Computed values

triclinic CuNiGa4S8 (P1) was studied in r2SCAN, where its cell volume per atom equals 20.4 A^3/atom.
GdTaRu4Si3 (P4/nmm) was studied in r2SCAN, where its cell volume per atom equals 15.6 A^3/atom.
CsY5CoI8 (P2/m) was studied in r2SCAN, where its cell volume per atom equals 37.2 A^3/atom.
scheelite hafnium germanate was studied in r2SCANh, where its cell volume per atom equals 10.2 A^3/atom. In experiments on it, the volume is 10.34 Å³/atom (diffraction).
Within r2SCAN, orthorhombic CeNp3O8 (Cmmm) is found to have a cell volume per atom of 13.3 A^3/atom.
tetragonal Pt2CrO6 (P4_2/mnm) was studied in r2SCAN+U, where its cell volume per atom equals 10.5 A^3/atom.
Within r2SCAN+U, PbFe2O4 (I-4) is found to have a cell volume per atom of 16.5 A^3/atom.
Within r2SCAN, cubic LaAuGe (P2_13) is found to have a cell volume per atom of 25.2 A^3/atom. As measured, LaAuGe (P63mc) has a volume of 23.45 Å³/atom (diffraction).
Within r2SCAN, triclinic Cs3LiVS5 (P-1) is found to have a cell volume per atom of 33.6 A^3/atom.
Within r2SCAN+rVV10, Rb2CuAuBr6 (I4/mmm) is found to have a cell volume per atom of 30.1 A^3/atom.
tetragonal Cs2NbSeCl5 (I4mm) was studied in HSE06, where its cell volume per atom equals 33.6 A^3/atom.
Fe2Si (P-3m1) was studied in r2SCAN, where its cell volume per atom equals 10.6 A^3/atom.
Within r2SCAN, orthorhombic Cs2AlF7 (Cmmm) is found to have a cell volume per atom of 17.2 A^3/atom.
Within r2SCAN+U, hexagonal BaFeAlO4 (P6_3) is found to have a cell volume per atom of 15.7 A^3/atom.
hexagonal ThOs3B2 (P6/mmm) was studied in r2SCAN, where its cell volume per atom equals 13.8 A^3/atom.
Within HSE06+D3, NiInCl3 (Pm-3m) is found to have a cell volume per atom of 22.1 A^3/atom.
Within r2SCAN, orthorhombic YCoGe (Pnma) is found to have a cell volume per atom of 17.9 A^3/atom.
cubic cadmium thioindate was studied in r2SCAN+rVV10, where its cell volume per atom equals 22.9 A^3/atom. Experimentally, CdIn2S4 (Fd-3m) has a volume of 22.48 Å³/atom (diffraction).
orthorhombic NaAgCrO4 (Cmcm) was studied in r2SCAN+rVV10, where its cell volume per atom equals 13.3 A^3/atom.
Within r2SCAN+rVV10, rhombohedral FeRuF6 (R-3) is found to have a cell volume per atom of 11.9 A^3/atom.
monoclinic Hg2SnSe4 (Pc) was studied in r2SCAN+rVV10, where its cell volume per atom equals 28.2 A^3/atom. When Hg2SnSe4 (I-4) is measured, the volume is 27.55 Å³/atom (diffraction).
defect chalcopyrite cadmium aluminum selenide was studied in PBE, where its cell volume per atom equals 26.8 A^3/atom. When it is measured, the volume is 25.20 Å³/atom (diffraction).
Within r2SCAN, tetragonal Ti4FeGeSb2 (I4/mcm) is found to have a cell volume per atom of 16.9 A^3/atom.
monoclinic BaBiO2Cl (P2_1/m) (no spin) was studied in r2SCAN+rVV10, where its cell volume per atom equals 23.8 A^3/atom.
rhombohedral Li2AuCl3 (R-3m) was studied in r2SCAN+D4, where its cell volume per atom equals 19.4 A^3/atom.
Within PBE, tetragonal HfTaRh2 (P4/mmm) is found to have a cell volume per atom of 16.7 A^3/atom.
Within r2SCAN, orthorhombic lanthanum(III) oxide (Pnma) is found to have a cell volume per atom of 15.8 A^3/atom. As measured, La2O3 (Ia-3) has a volume of 18.62 Å³/atom (diffraction).
monoclinic Ca4FeO5 (Cm) was studied in r2SCAN+U, where its cell volume per atom equals 13.5 A^3/atom.
Within r2SCAN, tetragonal Li3AlCrN4 (P-42m) is found to have a cell volume per atom of 9.6 A^3/atom.
Within r2SCAN+rVV10, Rb3KNa2P2 (P-3m1) is found to have a cell volume per atom of 32.2 A^3/atom.
Li2V3O7 (P1) was studied in r2SCAN+U, where its cell volume per atom equals 10.3 A^3/atom.
Within r2SCAN+D4, orthorhombic ZnMoTeO6 (P2_12_12) is found to have a cell volume per atom of 13.0 A^3/atom. When ZnMoTeO6 (P21212) is measured, the volume is 13.16 Å³/atom (293 K, diffraction).